Simulation summary

crystal  symmetry  system  theory  result
ZnSb<sub>2</sub>O<sub>6</sub>  P-31m  -  HSE06  heat of formation -1.38 eV/atom
Bi<sub>2</sub>Sc<sub>3</sub>NaTe<sub>2</sub>  R-3m  pH: 7  a Pourbaix diagram (r2SCAN+rVV10, with tabulated energies of ions and oxides)  Gibbs free energy relative to the stable Pourbaix phases at 1.23 V and pH 7 4.67 eV/atom; proportion of atoms other than O and H forming aqueous or gaseous species at 1.23 V and pH 7 12 %; volume of oxygen-bearing solid decomposition products relative to the original volume at 1.23 V and pH 7 1.2